Calculated properties

ordered K0.8Na0.2Cl (#166), +2.4% biaxial strain in the (0001) plane by DFT-PBE => unit-cell parameter a 4.512 angstrom, unit cell dimension c 53.12 angstrom, volumetric mass density 1.897 g/cc, nearest-neighbor distance averaged over all atoms 3.133 angstrom, d_min(K–first shell) 3.188 angstrom, distance from K to its farthest first-shell neighbor 3.190 angstrom
Li2VNbO6 (#83) by DFT-PBEsol (remark: doubtful) => effective mass of electrons 0.48 m_0
Mn3PtO (#115), +1.6% uniaxial strain along [110] by DFT-PBEsol => cell volume per atom 11.9 Å³ per atom
ordered In0.5Ga0.5P0.5As0.5 (#156), -3% uniaxial strain along [0001] by DFT-PBE => unit-cell parameter a 4.155 angstrom, unit cell dimension c 6.593 angstrom, volumetric mass density 4.893 g/cc, nearest-neighbor distance averaged over all atoms 2.445 angstrom, d_min(In–first shell) 2.543 angstrom, distance from In to its farthest first-shell neighbor 2.631 angstrom
ordered ScTa0.5Nb0.5Se3 (#146), +3% biaxial strain in the (0001) plane by DFT-PBE => unit-cell parameter a 6.510 angstrom, unit cell dimension c 19.11 angstrom, volumetric mass density 5.947 g/cc, nearest-neighbor distance averaged over all atoms 2.670 angstrom, d_min(Ta–first shell) 2.654 angstrom, distance from Ta to its farthest first-shell neighbor 2.665 angstrom
Ge5Si7 (#156), -1.5% biaxial strain in the (10-10) plane by Tersoff (force field) => energy difference ΔE with respect to the unstrained lattice 5.631 meV per atom, ⟨σ∥⟩ (tension positive) -2.909 GPa
MnP-type nickel monosilicide (#62), -1% biaxial strain in the (010) plane by DFT-PBEsol => unit-cell parameter a 5.031 angstrom, b-axis lattice constant 3.416 angstrom, unit cell dimension c 5.451 angstrom, volumetric mass density 6.154 g/cc, nearest-neighbor distance averaged over all atoms 2.260 angstrom, d_min(Ni–first shell) 2.260 angstrom; vs experiment: NiSi (Pnma): a = 5.18, b = 3.34, c = 5.62 Å (diffraction, on the paper's own axes); unstrained NiSi (B31 (MnP type), Pnma): density = 5.86 g/cm³
ordered Sn0.5Ge0.5O2 (#65), -0.5% biaxial strain in the (001) plane by rigid-ion Morse (force field) => wavenumber of the lowest-lying optical phonon at the Brillouin zone centre (negative if imaginary) 165.7 cm^-1
barium hexaboride (BaB6) (#221), -1.5% biaxial strain in the (111) plane by PET-OMat-S (machine-learned potential) (remark: without LO-TO splitting) => highest Γ-point phonon frequency 1115 cm^-1
ordered Ge0.5Si2.5N4 (#82) by DFT-PBEsol => static dielectric constant 9.8
hexagonal molybdenum phosphide, -1% biaxial strain in the (0001) plane by PBE+D2 => average DOS within approximately ±0.2 eV of the Fermi level 0.378 states/eV per atom, ⟨vF⟩ 6.382 10⁵ m/s, energy difference ΔE with respect to the unstrained lattice 3.580 meV per atom, ⟨σ∥⟩ (tension positive) -4.089 GPa
FeCo7 (#187), +1.6% biaxial strain in the (0001) plane by MEAM (force field) => cell volume per atom 11.4 Å³ per atom
LaScAl2O6 (#44), +0.5% uniaxial strain along [001] by DFT-r2SCAN => cell volume per atom 10.3 Å³ per atom
LaScGeI2, ultrathin sheet, on the lattice of LaYGeI2 by HSE03 (remark: doubtful) => E_vac − E_VBM 4.92 eV
V3TaNb2C6 (#174) by DFT-PBEsol => average DOS within approximately ±0.4 eV of the Fermi level 0.525 states/eV per atom
TiO2 (Pnma) by GFN1-xTB (tight binding) (remark: doubtful: it relaxed to a cell whose proportions differ from the given one's by over 8%) => energy relative to the rutile phase 125.0 meV per atom
Mn2PdPtNi4 (#25) by PET-OMat-S (machine-learned potential) (remark: without LO-TO splitting) => highest Γ-point phonon frequency 264 cm^-1
TiS2 (P63/mmc), -1.5% uniaxial strain along [0001] by rVV10 => cell volume per atom 19.4 Å³ per atom; vs experiment: unstrained TiS2 (C2/m): volume = 39.12 Å³/atom (diffraction)
ordered Ga0.5Al0.5As (#26) by DFT-PBEsol => formation enthalpy -0.36 eV per atom
GaAlN2 (Pm), -0.75% biaxial strain in the (100) plane by DFT-PBEsol => theoretical direct band gap 2.466 eV
Ga3P2As (#8) by DFT-PBEsol => cell volume per atom 20.9 Å³ per atom
SnGeSi4 (#44), +1% biaxial strain in the (001) plane by GFN1-xTB (tight binding) => cell volume per atom 24.1 Å³ per atom
alpha′-Ag3In by DFT-PBEsol => average DOS within approximately ±0.2 eV of the Fermi level 0.295 states/eV per atom, ⟨vF⟩ 12.23 10⁵ m/s
HFeS2 (#2), at 6 GPa by DFT-PBEsol => cell volume per atom 11.9 Å³ per atom
2H-silver, -1.2% biaxial strain in the (10-10) plane by DFT-PBEsol (remark: without LO-TO splitting) => highest Γ-point phonon frequency 187 cm^-1
SnSi5C6 (#156), at 6 GPa by DFT-PBEsol => effective mass of electrons 0.41 m_0
AlB2N3 (#63) by rVV10 => theoretical band gap 2.60 eV
Lu4IrCuZn2 (R-3m) by DFT-PBEsol (remark: doubtful) => average DOS within approximately ±0.2 eV of the Fermi level 0.425 states/eV per atom
hexagonal hafnium diboride by optB88-vdW (remark: without LO-TO splitting) => highest Γ-point phonon frequency 785 cm^-1
Ba2HfO4 (#139) by PW91 => cell volume per atom 17.0 Å³ per atom
LaPbAlZrO6 (#216) by MACE-MPA-0 (machine-learned potential) (remark: without LO-TO splitting) => highest Γ-point phonon frequency 772 cm^-1
YReOs2Si2 (#65), at 4.5 GPa by DFT-PBE => distance from Os to its farthest first-shell neighbor 2.764 angstrom, change in cell volume -1.991 %